At the r²SCAN level, La2NBr3 (Ibam, orthorhombic) shows a cell volume per atom of 28 Å³ per atom.

According to r2SCAN+rVV10, Mn2PI (P-3m1, trigonal) has a cell volume per atom of 22 Å³ per atom.

At the PBE level, SnBa2KS4Cl (I4/mcm, tetragonal) shows a cell volume per atom of 30 Å³ per atom.

According to r2SCAN+D4, TiSbTe2 (P-3m1, trigonal) has a cell volume per atom of 29 Å³ per atom.

According to r²SCAN, WLiF5 (P4/n, tetragonal) has a cell volume per atom of 14 Å³ per atom.

According to r2SCAN+rVV10, Pb2GeTe3 (P3m1, trigonal) has a cell volume per atom of 31 Å³ per atom.

At the r2SCAN+rVV10 level, Li2NaBN2 (I4/mmm, tetragonal) shows a cell volume per atom of 10 Å³ per atom.

According to r²SCAN, RuSr3N3 (P63/m, hexagonal) has a cell volume per atom of 20 Å³ per atom.

At the r²SCAN level, Zr4AsTe3 (P-6m2, hexagonal) shows a cell volume per atom of 23 Å³ per atom.

At the r2SCAN+U level, CeAgRb2F6 (Fm-3m, cubic) shows a cell volume per atom of 20 Å³ per atom.

According to HSE06, K2NiF4-type barium orthoplumbate has a cell volume per atom of 18 Å³ per atom. When it is measured, the volume is 17.44 Å³/atom (diffraction).

At the r²SCAN level, Na3YO3 (Pm-3m) shows a cell volume per atom of 14 Å³ per atom.

According to r²SCAN, Cd2Co6Th3Y8 (Cm, monoclinic) has a cell volume per atom of 24 Å³ per atom.

According to optB86b-vdW, mercuric selenide (Cmcm, orthorhombic) has a cell volume per atom of 29 Å³ per atom. Measurements on HgSe (F-43m) find a volume of 27.98 Å³/atom (diffraction).

At the r²SCAN level, Pt2LaKS6 (C2/m, monoclinic) shows a cell volume per atom of 27 Å³ per atom.

At the r²SCAN level, VCrTl2Cl6 (C2/m, monoclinic) shows a cell volume per atom of 26 Å³ per atom.